1. InGaAl₂Sb₄ [I4̄]: PET-MAD-S 1.6 (machine-learned potential) (remark: without LO-TO splitting) highest Γ-point phonon frequency 315 cm^-1
2. In₂Ga₂AsP₃ [R3m], 0.5 GPa: DFT (PBEsol) (remark: without LO-TO splitting) highest Γ-point phonon frequency 461 cm^-1
3. Li₃AlGa₂O₆ [C2/m]: r2SCAN meta-GGA (remark: without LO-TO splitting) highest Γ-point phonon frequency 619 cm^-1
4. TiVNi₆ [Cmmm]: SevenNet-0 (machine-learned potential) (remark: without LO-TO splitting) highest Γ-point phonon frequency 294 cm^-1
5. BaLaZn₄ [P6/mmm]: PET-OMat-S (machine-learned potential) (remark: without LO-TO splitting) highest Γ-point phonon frequency 137 cm^-1
6. Na2CuBi [Cmcm]: SevenNet-0 (machine-learned potential) (remark: without LO-TO splitting) highest Γ-point phonon frequency 221 cm^-1
7. CuScS2 [I-42d]: DFT (PBEsol) (remark: without LO-TO splitting) highest Γ-point phonon frequency 366 cm^-1
8. nickel perrhenate [P3̄m1], +3% biaxial strain in (0001), no Poisson relaxation: r2SCAN+rVV10 (remark: without LO-TO splitting) highest Γ-point phonon frequency 1022 cm^-1
9. CaPtGe [Imm2], 3 GPa: DFT (PBEsol) (remark: without LO-TO splitting) highest Γ-point phonon frequency 246 cm^-1
10. Cu2HfSe3 [P21/m]: r2SCAN meta-GGA (remark: without LO-TO splitting) highest Γ-point phonon frequency 254 cm^-1
11. NbAs [I41md]: DFT (PBEsol) (remark: without LO-TO splitting) highest Γ-point phonon frequency 272 cm^-1 [experiment: highest zone-centre phonon 275 cm⁻¹ (body-centred tetragonal, non-centrosymmetric (C4v), single crystal, 300 K, Raman spectroscopy)]
12. LuMo5 [P4/mmm], on the lattice of LaMo5: PET-OMat-S (machine-learned potential) (remark: without LO-TO splitting) highest Γ-point phonon frequency 211 cm^-1
13. V₂Pd [P4/nmm], 6 GPa: PET-OMat-S (machine-learned potential) (remark: without LO-TO splitting) highest Γ-point phonon frequency 321 cm^-1
14. RbY₂AgS₄ [P6̄m2]: DFT (PBEsol) (remark: without LO-TO splitting) highest Γ-point phonon frequency 314 cm^-1
15. Pd₂In₃ [P3̄m1], -2.4% (0001) biaxial strain: HSE03 (remark: doubtful: the k-mesh, or the interpolation on it, may be too coarse; without LO-TO splitting) highest Γ-point phonon frequency 181 cm^-1
16. SrGaInS4 [P4/nbm]: HSE06 hybrid DFT (remark: without LO-TO splitting) highest Γ-point phonon frequency 380 cm^-1
17. Hf2TiN [Immm]: DFT (PBEsol) (remark: without LO-TO splitting) highest Γ-point phonon frequency 644 cm^-1
18. RbCl2F [P4/mmm], -0.5% uniaxial strain along [100]: vdW-DF-C09 (remark: without LO-TO splitting) highest Γ-point phonon frequency 434 cm^-1
19. magnesia [Pm3̄n]: r2SCAN meta-GGA (remark: without LO-TO splitting) highest Γ-point phonon frequency 708 cm^-1 [experiment: MgO (rocksalt, Fm-3m): highest zone-centre phonon 396.5 cm⁻¹ (single crystal, 295 K, infrared reflectance)]
20. Cd₄ZnSTe₄ [R3m]: Stillinger-Weber (force field) (remark: without LO-TO splitting) highest Γ-point phonon frequency 336 cm^-1
21. Ti₃ZnCo₂ [P4/mmm]: HSE06 hybrid DFT (remark: without LO-TO splitting) highest Γ-point phonon frequency 293 cm^-1
22. Co₂FeSn₃ [Cmmm]: SevenNet-0 (machine-learned potential) (remark: not the ground state; without LO-TO splitting) highest Γ-point phonon frequency 258 cm^-1
23. B2AsN [P-4m2], +1.5% biaxial strain in the (001) plane: r2SCAN meta-GGA (remark: without LO-TO splitting) highest Γ-point phonon frequency 850 cm^-1
24. BaBiAsO6 [P312]: r2SCAN meta-GGA (remark: without LO-TO splitting) highest Γ-point phonon frequency 658 cm^-1
25. LiLa₂CuO₂Se₂ [P4̄m2]: DFT (PBEsol) (remark: without LO-TO splitting) highest Γ-point phonon frequency 453 cm^-1
26. CsK₂P [Fm3̄m]: BEEF-vdW (remark: without LO-TO splitting) highest Γ-point phonon frequency 114 cm^-1
27. NbCoCu₄ [F4̄3m]: HSE06 hybrid DFT (remark: without LO-TO splitting) highest Γ-point phonon frequency 400 cm^-1
28. Ba₂SrP₂O₆ [C2/m]: SevenNet-0 (machine-learned potential) (remark: without LO-TO splitting) highest Γ-point phonon frequency 925 cm^-1
29. ScAgCuSn [F4̄3m]: r2SCAN meta-GGA (remark: without LO-TO splitting) highest Γ-point phonon frequency 202 cm^-1
30. TiMo₂Si₂C₅ [R3m], +1% (0001) biaxial strain: r2SCAN meta-GGA (remark: without LO-TO splitting) highest Γ-point phonon frequency 783 cm^-1
31. ZrGeO4 [I41/a]: PET-OMAD-S (machine-learned potential) (remark: without LO-TO splitting) highest Γ-point phonon frequency 760 cm^-1 [experiment: highest zone-centre phonon 802 cm⁻¹ (powder, Raman spectroscopy)]
32. CaMg [Pm3̄m]: BLYP (remark: without LO-TO splitting) highest Γ-point phonon frequency 188 cm^-1